Calculated properties

Task: estimate the GGA-PBE result for Mn substituting for Zn in CuZnO2 (space group P-4m2) (1 in 8).
Answer: mean density of states in a window of roughly ±0.4 eV centred on E_F 0.458 states/eV per atom, DOS spin polarization near E_F -40.53 % and total spin moment m_s of the cell 6.714 Bohr magnetons

Task: estimate the LDA result for Cu substituting for Pt (6-fold site) in LaPt5 (space group P6/mmm) (10% Cu).
Answer: mean density of states in a window of roughly ±0.4 eV centred on E_F 0.676 states/eV per atom

Task: estimate the r²SCAN+D3(BJ)-ATM result for P substituting for Te (site 2 of 2) in CsRbIn2Te4 (space group C2) (1 in 16).
Answer: total spin moment m_s of the cell 1 Bohr magnetons and largest local magnetic moment (spin contribution) 0.417 Bohr magnetons

Q: What does GGA-PBE give for Al3Ir (space group P63/mmc, no. 194)?
A: The mean density of states in a window of roughly ±0.4 eV centred on E_F is 0.298 states/eV per atom.

Q: What does GFN1-xTB (tight binding) give for Si3Sn2Ge (space group Cm)?
A: The incompressibility is 74 GPa.

Task: estimate the SevenNet-0 (machine-learned potential) result for InGaAl2O6 (space group Cm, no. 8).
Answer: E_f -2.35 eV per atom

Q: What does LAK give for N_C (site 5 of 8) in ordered Sn0.125Si0.875C (space group Cm, no. 8) (dopant: N, 12.5%)?
A: The computed widest band gap in the vicinity of the Fermi level is 1.774 eV and the computed energy gap between occupied and unoccupied states is 0.000 eV.

Task: estimate the PW91 result for B_C in a sheet of C (dopant: B, 12.5%).
Answer: computed energy gap between occupied and unoccupied states 0.000 eV

Q: What does SCAN give for Pb2ZrTiO6 (space group Pm, no. 6)?
A: The computed widest band gap in the vicinity of the Fermi level is 2.694 eV and the computed energy gap between occupied and unoccupied states is 2.694 eV.

Task: estimate the MACE-MPA-0 (machine-learned potential) result for RhIrO4 (space group Cmmm, no. 65) (remark: without LO-TO splitting).
Answer: highest-frequency Γ mode without LO–TO splitting 631 1/cm

Q: What does r²SCAN give for Y4BiSb3 (space group Pm-3m, no. 221)?
A: The Hill shear modulus is 39.46 GPa, the Young's modulus (Voigt–Reuss–Hill average) is 97.77 GPa, the energy of mixing ΔE_mix (reference states: YBi and YSb, both in space group Fm-3m) is 2.945 meV atom⁻¹, the Poisson's ratio from the Hill-averaged bulk and shear moduli is 0.239, the polycrystalline P-wave velocity is 4.250 km/s and the transverse sound velocity v_t of the polycrystalline aggregate is 2.489 km/s.

As measured, bulk Si (diamond cubic, Fd-3m) has a band gap of 1.1 eV.
Task: estimate the HSE06@PBE result for the (001) surface of diamond cubic Si (space group Fd-3m) (8.2 Å film, hydrogen-capped).
Answer: computed band-gap energy 2.15 eV

Q: What does r²SCAN give for the (100) surface of MgCd2Zn3O6 (space group C2) (10.1 Å film)?
A: The EA is 4.55 eV.

Task: estimate the PBEsol+D3(BJ) result for SnGeS2Se2 (space group C2/m, no. 12) (remark: doubtful: the gap is so narrow that the bands may be crossed or inverted).
Answer: computed direct gap E_g,dir 0.487 eV

Q: What does GGA-PBE give for V_As^{0} (site 2 of 3) in ordered InP0.25As0.75 (space group P3m1, no. 156) (32-atom host supercell) (remark: doubtful)?
A: The total spin moment m_s of the cell is 0.274 Bohr magnetons and the largest local magnetic moment (spin contribution) is 0.022 Bohr magnetons.

Q: What does HSE06@PBE give for O_i^{0} in α-Ga4GeO8 (space group C2/m, no. 12) (26-atom host supercell)?
A: The computed widest band gap in the vicinity of the Fermi level is 3.182 eV and the computed energy gap between occupied and unoccupied states is 3.182 eV.

Experimentally, bulk In0.8Ga0.2P (alloy, F-43m) has a band gap of 1.54 eV (single crystal, 300 K, direct, absorption).
Task: estimate the HSE06+D3(BJ)-ATM result for the (11-20) ordered In0.8Ga0.2P surface (space group R3m, no. 160) (6.1 Å slab).
Answer: computed direct gap E_g,dir 1.489 eV

Task: estimate the optB88-vdW result for the (001) pyrite-type PdAs2 surface (9.0 Å slab) (remark: doubtful: it includes the strain energy of another functional's geometry).
Answer: E_surf 1.00 J/m^2

Task: estimate the LDA result for InAl4P3As2 (space group Imm2).
Answer: hole effective mass (harmonic mean over directions) 0.278 m0

Task: estimate the GGA-PBE result for the (111) antifluorite Li2Te surface (space group Fm-3m, no. 225) (7.4 Å slab) (remark: doubtful: it includes the strain energy of another functional's geometry).
Answer: E_surf 0.22 J/m^2

In experiments on Sr (Fm-3m), the shear modulus is 6.03 GPa (α (A1), 298 K), the Young's modulus is 15.7 GPa, the C11 is 17 GPa (from measured phonon spectra), the C12 is 9.9 GPa (single crystal, 298 K), the C44 is 9.9 GPa (from measured phonon spectra) and the Poisson's ratio is 0.28 (α (A1), 298 K).
Task: estimate the GGA-PBE result for Sr (space group Fm-3m, no. 225).
Answer: Hill shear modulus 5.98 GPa, Young's modulus (Voigt–Reuss–Hill average) 15.42 GPa, C11 15.35 GPa, C12 10.55 GPa, C44 10.84 GPa and Poisson's ratio from the Hill-averaged bulk and shear moduli 0.288

Task: estimate the GGA-PBE result for Zn3Hg3S4Se2 (space group P1, no. 1).
Answer: E_f -0.53 eV per atom

Q: What does SevenNet-0 (machine-learned potential) give for Sb_Ga^{0} in GaSb (space group I-4m2, no. 119) (32-atom cell, Ga-rich growth conditions)?
A: The formation energy is 0.08 eV.

Task: estimate the GGA-PBEsol result for Mg_Ir^{0} in MgIr2O4 (space group Fd-3m, no. 227) (28-atom supercell, elemental reference states).
Answer: formation energy -6.47 eV

Q: What does GGA-PBE give for the (100) YSc5N6 surface (space group C2/m, no. 12) (9.7 Å slab)?
A: The EA is 2.97 eV.

Q: What does PET-OMat-S (machine-learned potential) give for the (11-20) surface of MgZnTe2 (space group P3m1) (11.0 Å film)?
A: The E_surf is 0.22 J/m^2.

Task: estimate the LDA result for Hf_Ta^{0} in HfTaSe4 (space group P-3m1, no. 164) (24-atom supercell, elemental reference states) (remark: doubtful: it includes the strain energy of another functional's geometry).
Answer: formation energy -1.74 eV

Task: estimate the GGA-PBE result for V_Ni^{0} in calcite-type NiCO3 (30-atom supercell, elemental reference states) (remark: doubtful).
Answer: formation energy 2.50 eV

Task: estimate the r²SCAN result for SrGeTeS6 (space group P312, no. 149).
Answer: computed direct gap E_g,dir 0.447 eV

Q: What does BLYP give for a (0001) slab of geikielite (MgTiO3) (space group R-3, no. 148) (13.9 Å slab)?
A: The VBM depth below vacuum is 5.76 eV.

Q: What does GGA-PBE give for V_O^{0} (site 3 of 4) in ordered Hf0.5Zr0.5O2 (space group Pc, no. 7) (24-atom host supercell)?
A: The average outward breathing displacement of the defect's nearest neighbours is 0.001 Å and the maximum change in position of a host atom is 0.064 Å.

Q: What does GGA-PBE give for the (100) TaAs surface (space group I41md, no. 109) (3.5 Å slab)?
A: The VBM depth below vacuum is 4.90 eV.